{"formula": "β-PtO2", "sg": "Pnnm", "case": "interstitial He", "xc": "r2SCAN", "remark": "in a cell of 12 atoms", "binding energy of an extra helium atom to the host lattice [eV]": -1.50, "volume occupied by a single inserted He atom [Å^3]": 2.4}
{"formula": "monoclinic Ba₂SiSe₂S₂", "sg": "P2₁/m", "xc": "r2SCAN+rVV10", "bulk modulus [GPa]": 35}
{"formula": "cubic neodymium disilicate", "sg": "Fd3̄m", "xc": "r2SCAN", "density [g/cm^3]": 6.29, "energy relative to the most stable decomposition products [meV/atom]": 327, "measured": "Nd2Si2O7 (type A (tetragonal), P41): density 5.44 g/cm³ (X-ray cell)"}
{"formula": "SrBi2Ta2O9", "sg": "I4/mmm", "xc": "HSE06", "calculated minimum direct band gap [eV]": 4.18, "measured": "SrBi2Ta2O9 (Cmc21): band gap 3.94 eV (photoconductivity)"}
{"formula": "(100) monoclinic ordered In₁.₇₅Al₀.₂₅Se₅ surface", "sg": "Cm", "xc": "r2SCAN+rVV10", "E_surf [J/m2]": 0.19}
{"formula": "Ba2LaCu2TaO8", "sg": "P4/mmm", "xc": "r2SCAN", "average volume per atom [Å³/atom]": 13.6, "measured": "volume 13.55 Å³/atom (diffraction)"}
{"formula": "triclinic Zn₇Mo₆O₂₄", "sg": "P1̄", "case": "neutral Zn vacancy, in the zinc-rich limit", "xc": "r2SCAN+U", "defect formation energy [eV]": 0.11}
{"formula": "cubic SrBrCl", "sg": "F4̄3m", "xc": "r2SCAN", "net magnetization [μB/atom]": 0.00}
{"formula": "tetragonal Ta₅Ge₃", "sg": "I4/mcm", "xc": "r2SCAN+rVV10", "density [g/cm^3]": 14.23, "energy relative to the most stable decomposition products [meV/atom]": -56, "cohesive energy of the solid [eV/atom]": 7.18, "Fermi-level density of states [per eV per atom]": 0.37}
{"formula": "rhombohedral TiZn₄", "sg": "R3̄m", "xc": "r2SCAN", "maximum on-site magnetic moment [Bohr magnetons]": 0.66, "μ_0M_s [T]": 0.00, "absolute value of the spin polarization at E_F [%]": 0.00, "energy change from FM to the most stable non-FM ordering [meV per magnetic atom]": -12.3}
{"formula": "(010) orthorhombic Zr₃SiC surface", "sg": "Cmcm", "case": "slab: large", "xc": "RPBE", "RPBE adsorption energy of H [eV]": -0.84}
{"formula": "pyrochlore Cu₂Hg₂SF₆", "xc": "r2SCAN", "density [g/cm^3]": 7.24, "energy relative to the most stable decomposition products [meV/atom]": 4, "cohesive energy of the solid [eV/atom]": 3.02, "Fermi-level density of states [per eV per atom]": 0.29}
{"formula": "tetragonal CuGaOS", "sg": "P4/nmm", "case": "neutral Cu vacancy", "xc": "r2SCAN", "change in total cell magnetization due to one vacancy [Bohr magnetons]": 0.00}
{"formula": "α-strontium metasilicate", "case": "Cu in an interstitial position", "xc": "the study of a defect (r2SCAN, against HSE06's band edges)", "formation energy of the defect with the Fermi level at mid-gap, under growth conditions that favour it [eV]": 1.74, "E_f(Cu_i) at E_F = E_VBM + E_g/2 with μ_Cu at its elemental value [eV]": 1.74}
{"formula": "Sr3Ga3Ge2NbO14", "sg": "P321", "xc": "r2SCAN", "density [g/cm^3]": 4.97, "energy relative to the most stable decomposition products [meV/atom]": -15, "cohesive energy of the solid [eV/atom]": 5.51}
{"formula": "(202̄1) hexagonal LaPt₂B surface", "sg": "P6₂22", "xc": "r2SCAN", "E_surf [J/m2]": 1.38}
{"formula": "Gd8MnAl7O24", "sg": "P-1", "xc": "HSE06", "remark": "the magnetic order is undecided", "net magnetization [μB/atom]": 0.60}
{"formula": "(001) tetragonal Cu₁₆Fe₇InSn₈Se₃₂ surface", "sg": "I4̄2m", "xc": "r2SCAN", "E_surf [J/m2]": 0.40}
{"formula": "(310) tetragonal Hf₄NbN₄ surface", "sg": "I4/m", "xc": "r2SCAN", "remark": "on (310), N next to Hf, H to Hf and Nb", "NH₃ dissociation barrier relative to the adsorbed molecule at the r2SCAN level [eV]": 0.70, "DFT-r2SCAN transition-state energy for bond cleavage in NH₃ [eV]": -0.279}
{"formula": "rhombohedral BaGa₂I₆", "sg": "R3", "xc": "HSE06+D3", "calculated minimum direct band gap [eV]": 3.51, "calculated E_g^SOC [eV]": 3.31, "density [g/cm^3]": 4.65, "energy relative to the most stable decomposition products [meV/atom]": 22}
{"formula": "(011̄2) trigonal barium calcium niobate surface", "sg": "P3̄m1", "xc": "r2SCAN+rVV10", "E_vac − E_CBM (semilocal DFT) [eV]": 2.26, "semilocal ionisation potential IP = E_vac − E_V [eV]": 5.58}
{"formula": "rhombohedral YOF", "sg": "R-3m", "case": "(0001) surface", "xc": "r2SCAN", "E_ads(H₂O) on a metal or metalloid ion [eV]": -0.61, "E_ads(NH₃) on a metal or metalloid ion [eV]": -0.61, "cation-site adsorption energy of H₂O relative to that of NH₃ [eV]": 0.00}
{"formula": "TiSn2O6", "sg": "P42/mnm", "xc": "an optimally tuned hybrid (PBE-based)", "tuned fraction of short-range exact exchange [%]": 23.8, "Wannier function spread (tuning orbital) [Å²]": 0.94}
{"formula": "Zn2BeO3", "sg": "Imm2", "case": "(100) surface", "xc": "r2SCAN", "valence band maximum below the vacuum level [eV]": 6.28}
{"formula": "matlockite-type strontium chlorofluoride", "case": "atoms: as cut", "xc": "G₀W₀@r2SCAN", "one-shot GW band gap [eV]": 9.25}
{"formula": "ScRhAl", "sg": "Pnma", "case": "(210) surface", "xc": "r2SCAN", "E_surf [J/m2]": 1.50}
{"formula": "orthorhombic Ca₂LaGe₄", "sg": "Immm", "xc": "r2SCAN", "density [g/cm^3]": 5.00, "energy relative to the most stable decomposition products [meV/atom]": 36, "cohesive energy of the solid [eV/atom]": 4.10, "Fermi-level density of states [per eV per atom]": 0.44}
{"formula": "tetragonal ordered Mg₀.₂Zn₀.₈Se", "sg": "I4̄", "xc": "r2SCAN", "net magnetization [μB/atom]": 0.00}
{"formula": "CdZn4Se4S", "sg": "Imm2", "case": "(010) surface", "xc": "r2SCAN", "E_surf [J/m2]": 0.40}
{"formula": "Ca2Mn3O8", "sg": "C2/m", "case": "(100) surface", "xc": "r2SCAN", "E_surf [J/m2]": 1.14}
{"formula": "Zr2N", "sg": "P-3m1", "case": "(0001) surface", "xc": "r2SCAN", "E_surf [J/m2]": 1.92}
{"formula": "CuHg2BSe4", "sg": "I-4", "case": "(100) surface", "xc": "r2SCAN", "E_surf [J/m2]": 0.28}